DFT results

r2SCAN+rVV10 predicts that RuBr$_2$F$_2$ (Cmmm, No. 65) has a calculated VBM–CBM gap of 1.2 eV.
HSE06 predicts that MgPoF$_6$ (R$\bar{3}$, No. 148) has a calculated VBM–CBM gap of 6.7 eV.
r2SCAN+U predicts that MgCr2O7 (C2) has a calculated VBM–CBM gap of 2.7 eV.
HSE06 predicts that ZnMo$_2$Re$_2$S$_8$ (Imm2, No. 44) has a calculated VBM–CBM gap of 2.0 eV.
r2SCANh predicts that Ba2CaMoO6 (Fm-3m) has a calculated VBM–CBM gap of 3.3 eV.
r2SCAN+U predicts that KSrCrF$_6$ (R3, No. 146) has a calculated VBM–CBM gap of 4.2 eV.
HSE06 predicts that LuBiF$_6$ (P$\bar{6}$, No. 174) has a calculated VBM–CBM gap of 6.8 eV.
HSE06 predicts that LiZnInN2 (P-4m2) has a calculated VBM–CBM gap of 1.0 eV.
r2SCANh predicts that LiAlS2 (P-4m2) has a calculated VBM–CBM gap of 4.3 eV.
DD-r2SCANH with spin-orbit coupling predicts that MgPtO3 (R-3) has a calculated VBM–CBM gap of 4.3 eV.
PBE0 gives Lu$_3$BO$_6$ (Cmc2$_1$, No. 36) a calculated VBM–CBM gap of 7.0 eV.
HSE06 predicts that Tl$_2$PdBr$_6$ (Fm$\bar{3}$m, No. 225) has a calculated VBM–CBM gap of 1.2 eV.
G0W0 with spin-orbit coupling predicts that KAuF4 (Pm-3m) has a calculated VBM–CBM gap of 7.6 eV.
HSE06 predicts that Rb2NaYbF6 (Fm-3m) has a calculated VBM–CBM gap of 6.8 eV.
HSE06 predicts that SrZr$_2$N$_2$Br$_4$ (P2$_1$/m, No. 11) has a calculated VBM–CBM gap of 2.8 eV.
r2SCAN+U predicts that Cs$_2$KCeI$_6$ (Fm$\bar{3}$m, No. 225) has a calculated VBM–CBM gap of 2.1 eV.
DD-r2SCANH with spin-orbit coupling predicts that Tl$_2$Cu$_2$HfTe$_4$ (C222, No. 21) has a calculated VBM–CBM gap of 1.0 eV.
r2SCAN gives AlTiSe3 (Pnma) a calculated VBM–CBM gap of 0.0 eV.
r2SCAN predicts that Si$_3$O$_4$F$_4$ (C2, No. 5) has a calculated VBM–CBM gap of 7.2 eV.
r2SCAN gives ScFe$_2$Co (R$\bar{3}$m, No. 166) a calculated VBM–CBM gap of 0.0 eV.
r2SCAN predicts that alpha-NaVO3 (C2/c) has a calculated VBM–CBM gap of 3.6 eV. Experimentally, it has a band gap of 3.1 eV (powder, 295 K, diffuse reflectance).
r2SCAN predicts that Li$_4$BeTeBr$_4$ (P3m1, No. 156) has a calculated VBM–CBM gap of 3.6 eV.
HSE06 predicts that α-NaFeO2-type SrHfN$_2$ has a calculated VBM–CBM gap of 1.2 eV.
r2SCAN gives Zr$_6$As$_2$O (C2/m, No. 12) a calculated VBM–CBM gap of 0.0 eV.
GW (G₀W₀@r2SCAN) predicts that cubic zinc indium sulfide has a calculated VBM–CBM gap of 2.7 eV. In the lab, it shows a band gap of 2.4 eV (spinel, 80 K, photoluminescence and resonant Raman).
HSE06 predicts that BeB$_2$O$_4$ (Cmc2$_1$, No. 36) has a calculated VBM–CBM gap of 9.8 eV.
HSE06 gives YbZnF$_4$ (I4$_1$/a, No. 88) a calculated VBM–CBM gap of 0.5 eV.
r2SCAN gives W$_3$CP (Cmcm, No. 63) a calculated VBM–CBM gap of 0.0 eV.
r2SCAN predicts that YZr$_3$C$_3$N (P4/mmm, No. 123) has a calculated VBM–CBM gap of 0.0 eV.
r2SCAN+rVV10 gives Na2In2SnS6 (I-42d) a calculated VBM–CBM gap of 2.4 eV.
r2SCANh predicts that SrAg$_6$O$_8$ (Fm$\bar{3}$m, No. 225) has a calculated VBM–CBM gap of 0.0 eV.
HSEsol predicts that Cd2ICl3 (P-3m1) has a calculated VBM–CBM gap of 4.1 eV.